Computed values

Hf1 O6 Pb1 Sr2 (Amm2); LDA; crystal density 7.728 g cm⁻³; average distance from each atom to its closest neighbor 2.149 Å; unit-cell parameter a 8.247 Å; lattice constant b 5.844 Å; unit-cell parameter c 5.858 Å; average nearest-neighbor distance at the 4-coordinate Pb site 2.086 Å
C1 Hf1 Mo1 N1 (R3m), at the lattice parameters of TiMoCN; GGA-PBE; DOS near E$_{F}$ (about ±0.2 eV) 0.327 states/eV per atom; Fermi-surface average of v$_{F}$ 6.008 10⁵ m/s
corundum V$_{2}$O$_{3}$ (R-3c), uniaxial [0001] strain of +2.4%, laterally clamped; r2SCAN+rVV10; maximum site-projected spin moment 1.509 μ_B; vs measured: unstrained V2O3 (R-3c): ordered moment = 1.2 μB (for V)
Cu1 In1 (R-3m); r²SCAN; DOS near E$_{F}$ (about ±0.2 eV) 0.378 states/eV per atom
Ag1 La1 O2 (R-3m), uniaxial strain ε = +1% along [0001]; GGA-PBEsol (remark: without LO-TO splitting); highest Γ-point phonon frequency 571 1/cm
Al3 Rh1 Ru2 (Pmmm); LDA; formation energy -0.8 eV/atom
tetragonal PbTiO3 (P4mm), +3% uniaxial strain along [100], other dimensions held; GGA-PBE (remark: without LO-TO splitting); highest Γ-point phonon frequency 768 1/cm; vs measured: unstrained PbTiO3 (tetragonal perovskite, P4mm): highest zone-centre phonon = 626.8 cm⁻¹ (ceramic, 300 K, unpolarised Raman)
Cr4 Li1 O8 Sb1 (Imm2); GGA-PBEsol (remark: doubtful); harmonic mean of the directional hole effective masses 1.890 m_0
Lu1 S2 Tl1 (R-3m), uniaxial strain ε = +1% along [0001]; GGA-PBEsol; unit-cell parameter a 3.860 Å; unit-cell parameter c 22.39 Å; crystal density 7.648 g cm⁻³; average distance from each atom to its closest neighbor 2.797 Å; minimum distance from Lu to its nearest neighbors 2.673 Å; longest Lu–neighbour distance in the first coordination sphere 2.673 Å; vs measured: unstrained Lu1 S2 Tl1 (alpha-NaFeO2 type, R-3m): a = 3.98, c = 22.59 Å
Co3 Mn2 Ni3 (P-4m2), uniaxial strain ε = -1% along [001]; GGA-PBE; mean lateral strain ε$_{lat}$ 0.372 %
Al2 Co1 (P-3m1); EAM (force field); lowest optical-branch frequency at the BZ center (negative for an imaginary mode) 171.9 1/cm
ZnTi2P2Cl2 (Cm); GGA-PBE; formation energy -0.9 eV/atom
TaNbGe (P3m1); LDA (VWN); computed VBM–CBM gap 0.0 eV
Fe1 Mn1 Se2 (P-3m1), uniaxial strain ε = -1.6% along [0001]; GGA-PBE; magnetic moment per atom 1.2 μB per atom
O3-type NaCoO$_{2}$, uniaxial strain ε = +0.8% along [1-100]; PET-OMAD-S+D3(BJ) (machine-learned potential); volume per atom 9 Å3/atom
Hf2SnGeO8 (P2/m); LDA (remark: doubtful: it includes the strain energy of another functional's geometry); formation energy -2.9 eV/atom
Bi1 Cu6 Ga1 (Pmm2); r²SCAN; unit-cell parameter a 4.159 Å; lattice constant b 5.878 Å; unit-cell parameter c 4.614 Å; crystal density 9.716 g cm⁻³; average distance from each atom to its closest neighbor 2.550 Å
Sc2Ge2Te5 (P-3m1), +1% biaxial strain in the (11-20) plane; r2SCAN+rVV10; volume per atom 29 Å3/atom
MoRu3 (P63/mmc); r²SCAN; DOS near E$_{F}$ (about ±0.2 eV) 0.900 states/eV per atom
Ir1 Ni1 Ru2 (Pmm2), uniaxial strain ε = +1.5% along [100]; GGA-PBEsol; volume per atom 13 Å3/atom
Ca1 O2 Sr1 (R-3m); LDA; harmonic mean of the directional hole effective masses 0.792 m_0; arithmetic mean of the Voigt and Reuss shear moduli 72.30 GPa; E$_{Hill}$ 179.2 GPa; elastic stiffness constant C$_{11}$ 204.0 GPa; elastic stiffness constant C$_{12}$ 65.87 GPa
Al3 Cu1 (P-3m1); GGA-PBEsol; elastic stiffness constant C$_{13}$ 75.17 GPa; elastic stiffness constant C$_{33}$ 151.6 GPa; elastic stiffness constant C$_{44}$ 41.43 GPa; VRH Poisson's ratio 0.330; polycrystalline P-wave velocity 5.987 km/s; shear sound speed (polycrystalline) 3.014 km/s
Ge1 Se1, 2D sheet, both in-plane lattice constants changed by +3.2%; LDA; CBM depth below vacuum 3.8 eV
Ge1 Pt1 (P2$_{1}$3), at the lattice parameters of CoGe; LDA; DOS near E$_{F}$ (about ±0.2 eV) 0.382 states/eV per atom